Calculations on Ra3BaCo4O12 (Pmm2) with r2SCAN+U yield a mass that the first step gives off as O2 of 1.3 %.

Calculations on V2O4F (Pmmn) with DFT-r2SCAN yield a net moment of 0.0 μB/atom.

With DFT-r2SCAN, we obtain for La2CrMoO6 (P21/c) a density of 6.93 g/cm³, an energy above competing phases of 47 meV/atom and a cohesive energy of 6.39 eV/atom.

With r2SCAN+rVV10, we obtain for ScCrO3 (R3c) a largest altermagnetic splitting of 0.12 eV and a lead of the best altermagnetic order over the best other of 3.5 meV per magnetic atom.

With DFT-PBE, we obtain for Sr2SnS4 (Ama2) a volume of 28 Å³/atom. Experiment gives it a volume of 26.61 Å³/atom (diffraction).

Calculations on CaSiB2O6 (I4/m) with DFT-PBE yield an energy of formation of -2.6 eV/atom.

Calculations on Au2MnSn (Fm-3m) with DFT-PBE yield a volume of 19 Å³/atom.

Calculations on LaBr (P-3m1) with vdW-DF-cx yield an energy of formation of -1.2 eV/atom.

With DFT-PBE, we obtain for Fe2O(CO3)2 (P-1) a net moment of 0.0 μB/atom.

With DFT-r2SCAN, we obtain for MgS2O7 (P-1) a net moment of 0.0 μB/atom.

Calculations on CaCoN (P4/mmm) (transition: Néel) with r2SCAN linear response, Monte Carlo yield a Néel temperature by linear response of 595 K.

With DFT-r2SCAN, we obtain for Rb3InTeI4 (R3m) a density of 3.37 g/cm³, an energy above competing phases of 114 meV/atom and a cohesive energy of 2.55 eV/atom.

With r2SCAN+U, we obtain for FeO (P2/m) a computed least direct gap of 1.84 eV.

Calculations on BaWON2 (Pc) with DFT-r2SCAN yield a density of 8.40 g/cm³ and a cohesive energy of 6.04 eV/atom.

With r2SCAN+rVV10, we obtain for InBr (Pm-3m) an energy of formation of -0.7 eV/atom. Measurements on InBr (Cmcm) find a formation enthalpy of -41.9 kcal/mol (298 K).

Calculations on BaTiSe3 (P63mc) with DFT-r2SCAN yield an energy of formation of -1.8 eV/atom.

Calculations on BiNiO3 (R3c) with r2SCAN+U yield a volume of 12 Å³/atom.

With DFT-r2SCAN, we obtain for LaAg (Cmcm) a volume of 29 Å³/atom. When LaAg (Pm-3m) is measured, the volume is 26.58 Å³/atom (diffraction).

With r2SCAN+U, we obtain for CsFeMo2O8 (P-3) a largest atomic moment of 4.05 μB, a magnetisation of 0.00 T and a lead of parallel spins over the best other order of -2 meV per magnetic atom.

With DFT-r2SCAN, we obtain for K2AgP (Cmcm) a density of 3.21 g/cm³, an energy above competing phases of -42 meV/atom and a cohesive energy of 2.44 eV/atom.

Calculations on KNbV2O8 (Pnma) with r2SCAN+rVV10 yield a computed least direct gap of 2.90 eV.

Calculations on Na5Te3 (Fmmm) with r2SCAN+rVV10 yield an energy of formation of -1.0 eV/atom.

With G0W0@r2SCAN, we obtain for CsSnF3 (R3m) a least direct gap by G0W0 from r2SCAN of 5.90 eV and an excess of the least direct gap over the band gap by G0W0 from r2SCAN of 0.00 eV.

Calculations on La2Pt3Pb2Bi2 (P3m1) with r2SCAN+rVV10 yield an energy of formation of -0.8 eV/atom.